* caesium graphite [P6/mmm]: DFT (r2SCAN) bulk modulus K 102 GPa
* Ta$_{8}$Fe [I4/mmm]: DFT (r2SCAN) bulk modulus K 193 GPa
* Ca$_{3}$Pd$_{6}$Sn$_{2}$ [Im$\bar{3}$m]: DFT (r2SCAN) bulk modulus K 66 GPa
* Ca$_{2}$CoCuN [P4/mmm]: DFT (r2SCAN) bulk modulus K 76 GPa
* Sr$_{19}$In$_{8}$N$_{7}$ [Fm$\bar{3}$m]: r2SCAN+rVV10 bulk modulus K 42 GPa
* Ba$_{4}$PdAg$_{3}$ [Pmm2]: DFT (r2SCAN) bulk modulus K 25 GPa
* Cu$_{2}$Au$_{3}$ [I4/mmm]: DFT (r2SCAN) bulk modulus K 155 GPa
* Y$_{3}$AuAl$_{2}$ [P4/mmm]: DFT (r2SCAN) bulk modulus K 72 GPa
* LaCrO3 [Pnma]: r2SCAN+U bulk modulus K 185 GPa [experiment: bulk modulus = 188 GPa (high-pressure neutron powder diffraction at room temperature)]
* Ag$_{2}$SiP$_{2}$ [I$\bar{4}$2d]: DFT (r2SCAN) bulk modulus K 94 GPa
* MnGe$_{6}$Se$_{8}$ [R$\bar{3}$]: r2SCAN+rVV10 bulk modulus K 27 GPa
* NaAl(SeO4)2 [C2/m]: DFT (r2SCAN) bulk modulus K 47 GPa
* CaRuIrC2 [I-4m2]: DFT (r2SCAN) bulk modulus K 129 GPa
* ZrTaZn$_{6}$ [P4/mmm]: DFT (r2SCAN) bulk modulus K 124 GPa
* CsTeF5 [Pnma]: DFT (r2SCAN) bulk modulus K 13 GPa
* Ca$_{2}$Au$_{3}$Ga [Pmm2]: DFT (r2SCAN) bulk modulus K 64 GPa